Calculated properties

Task: estimate the MACE-MPA-0 (machine-learned potential) result for P_O in α-PbO2-type TiO2 (1 of 16 replaced).
Answer: substitutional energy 6.4 eV

Task: estimate the PET-MAD-S 1.6 (machine-learned potential) result for HfZrTiN3 (space group Imm2) (remark: without LO-TO splitting).
Answer: highest phonon wavenumber at q = 0 (without LO–TO splitting) 548 1/cm

Task: estimate the r2SCAN+rVV10 result for a bcc Fe(001) slab (15.6-Å-thick slab).
Answer: mean density of states in a window of roughly ±0.2 eV centred on E_F 0.649 states/eV per atom, spin polarization around the Fermi energy -62.60 % and largest on-site spin moment 3.165 Bohr magnetons

Q: What does PET-MAD-S 1.6 (machine-learned potential) give for a TaWMo(100) slab (space group Fmm2) (7.9-Å-thick slab)?
A: The surface energy is 3.6 J m⁻².

Q: What does GGA-PBE give for Nb_Ti⁰ in TiNbSi4 (space group Amm2) (pure-element reservoirs, 30-atom supercell) (remark: doubtful: it includes the strain energy of another functional's geometry)?
A: The E_f is 0.6 eV.

Q: What does EAM (force field) give for Co2Cu2Al (space group Imm2) (remark: doubtful: it relaxed to a cell whose proportions differ from the given one's by over 8%)?
A: The average volume per atom is 12 Å^3/atom.

Task: estimate the LDA result for an atomically thin sheet of BN (space group Fmm2) (2-layer).
Answer: conduction band minimum below the vacuum level 2.1 eV
In experiments on BN (cubic, F-43m), the electron affinity is -0.3 eV.

Q: What does MACE-MPA-0 (machine-learned potential) give for MoSiC2 (space group P3m1)?
A: The formation energy is 0.2 eV atom⁻¹.

Task: estimate the GGA-PBEsol result for CdBiO2Br (space group P21/m).
Answer: average volume per atom 20 Å^3/atom

Task: estimate the GGA-PBEsol result for the (100) surface of W3Mo2 (space group C2/m) (19.5 Å film).
Answer: calculated band-gap energy 0.0 eV

Q: What does GGA-PBE give for MgAu2Al (space group P63/mmc)?
A: The unit cell dimension a is 4.413 Å and the c-axis length is 8.713 Å.

Task: estimate the PET-MAD-S 1.6 (machine-learned potential) result for In2GaB3Al2P8 (space group Pm).
Answer: bulk modulus 95 GPa

Q: What does GGA-PBEsol give for ordered Zr0.5Ti0.5O2 (space group C2/m)?
A: The formation energy is -3.3 eV atom⁻¹.
In the lab, Zr0.5Ti0.5O2 (alloy, Pbcn) shows a formation enthalpy of -3.496 eV/atom (298.15 K, oxide-melt solution calorimetry).

Q: What does LDA give for Pt_Pd in PdNiSi2 (space group P21/m) (1 of 8 replaced)?
A: The mean density of states in a window of roughly ±0.4 eV centred on E_F is 0.323 states/eV per atom.

Task: estimate the PET-OMat-S (machine-learned potential) result for an Al3P2As(100) slab (space group I-4m2) (7.9-Å-thick slab).
Answer: surface energy 0.8 J m⁻²

Task: estimate the PBE0@PBE result for an ordered Ge0.5Si0.5O2(010) slab (space group Cmmm) (6.1-Å-thick slab).
Answer: conduction band minimum below the vacuum level 4.6 eV